DFT results

- monoclinic Ge2S5SbSc (Cm, monoclinic): optB88-vdW theoretical band gap 1.08 eV
- tetragonal Mg4PbSeTe4 (I4/mmm, tetragonal), under 6 GPa: DFT-PBEsol (remark: without LO-TO splitting) maximum zone-center phonon frequency (no LO-TO splitting) 255 cm-1
- orthorhombic Al3HgSc6Zn2 (Cmmm, orthorhombic): SOGGA ΔHf -0.44 eV atom⁻¹
- rhombohedral Ti2W3 (R-3m, rhombohedral), ε_biax = +2% in the (0001) plane: MACE-MPA-0 (machine-learned potential) volume 16.5 A^3/atom
- rhombohedral Cd3HgS2Se2 (R3m, rhombohedral): Stillinger-Weber (force field) bulk modulus K 59 GPa
- orthorhombic Al3AsP2 (Imm2, orthorhombic): hybrid DFT (HSE06) theoretical min. direct gap 2.297 eV
- β-gallium selenide, +2% equibiaxial strain in (10-10), other strain components zero: rVV10 theoretical band gap 0.31 eV; vs lab value: unstrained GaSe (P63/mmc): band gap = 1.98 eV (295 K, optical absorption)
- monoclinic AlIn (P2_1/m, monoclinic), fixed InSn cell: DFT (LDA) theoretical band gap 0.00 eV
- Hf2SiGe (Amm2), on the lattice of Ti2SiGe: DFT-PBEsol bulk resistivity at room temperature 9.0 micro-ohm cm
- rhombohedral MgSe5Sn2Zn2 (R3m, rhombohedral): hybrid DFT (HSE06) ΔHf -0.61 eV atom⁻¹
- orthorhombic CaO6SrTi2 (Imm2, orthorhombic): DFT (LDA) ΔHf -3.58 eV atom⁻¹
- CaZn2AlGa (F222): DFT (r2SCAN) electronic density of states near the Fermi level (within about 0.4 eV) 0.325 states/eV per atom, ω_max(Γ) of the simulation cell 270.3 cm-1, mixing energy relative to CaZn2Al2 and CaZn2Ga2 in the I4/mmm structure -2.294 meV atom⁻¹
- trigonal AsIn4PSb2 (P3m1, trigonal): PET-OMat-S (machine-learned potential) GH 20.05 GPa, E_Hill 51.83 GPa, elastic stiffness coefficient c11 69.51 GPa, elastic stiffness coefficient c12 31.57 GPa, elastic stiffness coefficient c13 22.14 GPa, elastic stiffness coefficient c33 84.49 GPa
- Ag2In (R3m): DFT (LDA) volume 17.9 A^3/atom
- Ti2S (P63/mmc), on the lattice of Hf2S: r2SCAN+rVV10 electronic density of states near the Fermi level (within about 0.2 eV) 0.925 states/eV per atom
- orthorhombic HfO8Ru2Ti (Cmmm, orthorhombic): v2-sregTM electronic density of states near the Fermi level (within about 0.4 eV) 0.587 states/eV per atom
- rhombohedral Br2CsK (R-3m, rhombohedral): hybrid DFT (HSE06) a-axis lattice constant 4.937 Å, c 24.45 Å, density ρ 3.203 g/cm3, avg. NN distance rNN 3.449 Å, distance from potassium to the closest atom in its first coordination shell 3.390 Å, longest K–X distance (X = first-shell neighbor) 3.390 Å
- hexagonal cobalt(II) sulfide: DFT (r2SCAN) electronic density of states near the Fermi level (within about 0.4 eV) 0.602 states/eV per atom, ω_max(Γ) of the simulation cell 396.1 cm-1
- orthorhombic Ag4Al (Immm, orthorhombic), under 5 GPa: DFT (r2SCAN) volume 16.1 A^3/atom
- tetragonal Li3O4U (I4/mmm, tetragonal), +3% uniaxial deformation along [100]: PBEsol+U volume 10.6 A^3/atom
- NaHf2N3 (P-3m1): DFT-PBEsol minimum optical phonon frequency ω_min at the Γ point (imaginary modes negative) 71.73 cm-1
- trigonal BaCaLi2Zn2 (P-3m1, trigonal): MS-B86bl electronic density of states near the Fermi level (within about 0.2 eV) 0.823 states/eV per atom
- tetragonal SSe2TeZn4 (I-42m, tetragonal), -1% uniaxial deformation along [001]: r2SCAN+rVV10+SOC strain energy 0.351 meV atom⁻¹, tension-positive uniaxial stress -0.485 GPa
- orthorhombic C3HfNbTi (Imm2, orthorhombic): PET-OMAD-S (machine-learned potential) volume 11.1 A^3/atom
- rhombohedral Os3P2Ti2 (R3m, rhombohedral): DFT (r2SCAN) volume 14.5 A^3/atom
- Ag2HgSe4 (I41/a): DFT (r2SCAN) (remark: without LO-TO splitting) maximum zone-center phonon frequency (no LO-TO splitting) 218 cm-1
- tetragonal Sc2Sn (I4/mmm, tetragonal): DFT (LDA) ΔHf -0.47 eV atom⁻¹
- SnGe3S8 (C2): DFT-PBEsol bulk modulus K 19 GPa
- ZnP2 (I4122): evGW0@r2SCAN theoretical band gap 1.74 eV; vs lab value: ZnP2 (P41212): band gap = 2.14 eV (300 K, indirect absorption edge)
- Ga3AlAs2Bi2 (P3m1), on the lattice of Ga3AlAs2Sb2: hybrid DFT (HSE06) electronic density of states near the Fermi level (within about 0.2 eV) 0.032 states/eV per atom
- orthorhombic In2O8SnTe (Cmmm, orthorhombic), under 4 GPa: SCAN+rVV10 theoretical band gap 1.42 eV
- tetragonal AgF8LaSr2 (I4/mmm, tetragonal): hybrid DFT (HSE06) volume 16.4 A^3/atom